Calculated properties

With PBE+D3(BJ), we obtain for WMo$_{3}$S$_{7}$Se in P3m1 (under uniaxial strain of -1.5% in the [1-100] direction) an average volume per atom of 17.4 Å³/atom.
With HSEsol, we obtain for magnesium chloride in Pnnm a theoretical min. direct gap of 6.303 eV. Measurements on MgCl2 (R-3m) find a band gap of 9.2 eV.
With EAM (force field), we obtain for PdNi$_{6}$Al in P4/mmm ((001)-plane biaxial strain: +0.8%) an average volume per atom of 12.1 Å³/atom.
Calculations on magnesium silicon nitride in R3m with HSEsol yield a theoretical band gap E$_{g}$ of 2.81 eV. Experimentally, MgSiN2 (wurtzite-type superstructure, orthorhombic, Pna21) has a band gap of 5.6 eV (powder, X-ray absorption and emission spectroscopy).
With DFT (PBE), we obtain for YInAlN$_{3}$ in I4mm a m$_{h}$* (harmonic average over directions) of 0.307 mₑ.
With DFT (PBE), we obtain for K$_{2}$CdSiSe$_{4}$ in I-4 a ΔE$_{f}$ of -0.87 eV per atom.
With DFT (r2SCAN), we obtain for MoVN$_{2}$ in P4/mmm (at 2.5 GPa) a DOS within ~0.2 eV of E$_{F}$ of 0.739 states/eV per atom.
Calculations on InNbO4 in Cmmm with DFT (PBE) yield an average volume per atom of 12.9 Å³/atom. As measured, InNbO4 (P2/c) has a volume of 11.96 Å³/atom (diffraction).
Calculations on K$_{4}$Cl$_{3}$Br in Pmmm with DFT-LDA yield an average volume per atom of 25.2 Å³/atom.
With TPSS, we obtain for TiSnS4 in P-3m1 (+0.8% biaxial strain in the (0001) plane) a m$_{h}$* (harmonic average over directions) of 0.624 mₑ.
With PBE+U, we obtain for Fe$_{3}$V$_{2}$O$_{8}$ in Cmce an a-axis length of 6.215 Å, a length of lattice vector b of 11.96 Å and a length of lattice vector c of 8.427 Å.
Calculations on ZrSnSe$_{4}$ in P-3m1 with HSE06@PBE yield a theoretical band gap E$_{g}$ of 1.01 eV.
Calculations on a 2D form of molybdenum ditelluride with AM05 yield a theoretical band gap E$_{g}$ of 1.21 eV.
Calculations on InGaSb$_{2}$ in R-3m with DFT (PBEsol) yield a DOS within ~0.2 eV of E$_{F}$ of 0.569 states/eV per atom, an average v$_{F}$ of 9.116 10⁵ m/s, an isotropic shear modulus μ (Hill approximation) of 15.89 GPa, a modulus of elasticity (Hill average) of 43.81 GPa, an elastic stiffness c11 of 81.47 GPa and an elastic stiffness c12 of 40.90 GPa.
With DFT (PBE), we obtain for WP2 in Pa-3 a ΔE$_{f}$ of 0.37 eV per atom.
With rev-vdW-DF2, we obtain for scandium oxide in R-3c (under uniaxial strain of -2% in the [1-100] direction) an average volume per atom of 11.7 Å³/atom. As measured, unstrained Sc2O3 (Ia-3) has a volume of 11.96 Å³/atom (diffraction).
With DFT (PBE), we obtain for tetramanganese nitride in Pm-3m (+2.4% (111) biaxial strain, out-of-plane dimension fixed) (remark: doubtful) a magnetization M of 0.27 μB/atom. As measured, unstrained Mn4N (Pm-3m) has a saturation moment per atom of 0.2 μB (0 K).
With DFT (PBE), we obtain for SnSiO4 in C2221 a m$_{h}$* (harmonic average over directions) of 4.204 mₑ, an isotropic shear modulus μ (Hill approximation) of 17.37 GPa, a modulus of elasticity (Hill average) of 36.13 GPa, a ν$_{H}$ of 0.040, a polycrystalline longitudinal elastic wave velocity v$_{l}$ of 3.298 km s⁻¹ and a polycrystalline transverse sound velocity of 2.283 km s⁻¹.
Calculations on InGaAlAs3 in Imm2 (-1.5% uniaxial strain along [010]) with DFT (PBE) yield an elastic strain energy of 1.731 meV atom⁻¹ and a uniaxial stress (tension positive) of -1.405 GPa.
Calculations on bismuth tantalate in I-4m2 (at 5 GPa) with vdW-DF-C09 yield an average volume per atom of 15.4 Å³/atom. In experiments on BiTaO4 (Pnna) at ambient pressure, the volume is 13.72 Å³/atom (diffraction).
Calculations on SrAlGe in P-6m2 (same cell size and shape as BaAlGe) with DFT (r2SCAN) (remark: doubtful: the smearing may have much effect on the result) yield a lowest q = 0 optical phonon frequency ν$_{opt}$ (minus sign if imaginary) of -41.74 cm⁻¹.
With DFT (PBE), we obtain for rubidium hydride in Fm-3m (same cell size and shape as KH) a theoretical band gap E$_{g}$ of 2.78 eV.
Calculations on HfNb2VO8 in Cmmm (+1.6% uniaxial strain along [001]) with DFT (PBEsol) yield an average volume per atom of 11.5 Å³/atom.
Calculations on Ga$_{6}$SeS$_{5}$ in Cm with PBE+D3(BJ) yield a ΔE$_{f}$ of -0.70 eV per atom.